Sc4Al3N7 (Immm) was studied in PBEsol, where its unit-cell parameter a equals 3.022 Å, its b-axis length equals 4.367 Å, its unit-cell parameter c equals 21.23 Å, its crystal density equals 4.253 g/cm³, its ⟨d_NN⟩ equals 2.110 Å and its shortest Al–neighbor distance in the first coordination shell equals 2.030 Å.

Within PBE, rhombohedral LiAsSe₂ (No. 166) is found to have an electron band mass of 0.16 m0.

orthorhombic Ba₈Pb₂AsP (No. 38) was studied in PBE, where its E_form equals -0.58 eV atom⁻¹.

Within PET-OMat-S (machine-learned potential), orthorhombic Pt₄Ni₂Ge₃ (No. 38) is found to have an E_form of -0.36 eV atom⁻¹.

As measured, CdSe (cadmoselite, wurtzite type, P63mc) has a density of 5.66 g/cm³ (X-ray density). hexagonal cadmium selenide (CdSe) (No. 194) was studied in r2SCAN, where its crystal density equals 6.806 g/cm³, its ⟨d_NN⟩ equals 2.858 Å, its unit-cell parameter a equals 4.022 Å, its unit-cell parameter c equals 6.667 Å and its shortest distance between cadmium and a neighbouring atom equals 2.858 Å.

Within PBEsol, rhombohedral Co₃NiGe₄ (No. 146) is found to have an average volume per atom of 12.1 Å^3/atom.

When Sb2WO6 (P-1) is measured, the band gap is 2.38 eV (nanostructure, UV-vis absorption edge of a suspension). orthorhombic Sb₂WO₆ (No. 41) ((010) in-plane biaxial strain of +3%) was studied in HSE06@PBE, where its calculated direct gap E_g,dir equals 2.935 eV.

When unstrained Ba2ScTaO6 (Fm-3m) is measured, the band gap is 4.66 eV (powder, diffuse reflectance). Within PBE, Ba2ScTaO6 (Amm2) (+0.5% uniaxial strain along [010]) is found to have a calculated direct gap E_g,dir of 1.809 eV.

Within PBEsol, monoclinic Hf₆CoNi₃Si₆ (No. 8) ((001) in-plane biaxial strain of -1.5%) is found to have a unit-cell parameter a of 9.635 Å, a b-axis length of 3.745 Å, a unit-cell parameter c of 12.90 Å, a crystal density of 10.52 g/cm³, a ⟨d_NN⟩ of 2.415 Å and a shortest Si–neighbor distance in the first coordination shell of 2.223 Å.

Within GFN1-xTB (tight binding), GeSi2N4 (Pm) (-2% uniaxial strain along [010]) is found to have a strain energy per atom of 4.549 meV/atom and a stress along the uniaxial loading direction (positive for tension) of -6.239 GPa.

Within WC, tetragonal BaCaNb₂O₆ (No. 123) ((001) in-plane biaxial strain of -3%) is found to have a N(E) within ~0.2 eV of E_F of 0.236 states/eV per atom.

Within LDA, trigonal GeSSe (No. 156) is found to have a lowest q = 0 optical phonon frequency ν_opt (minus sign if imaginary) of 145.8 cm-1.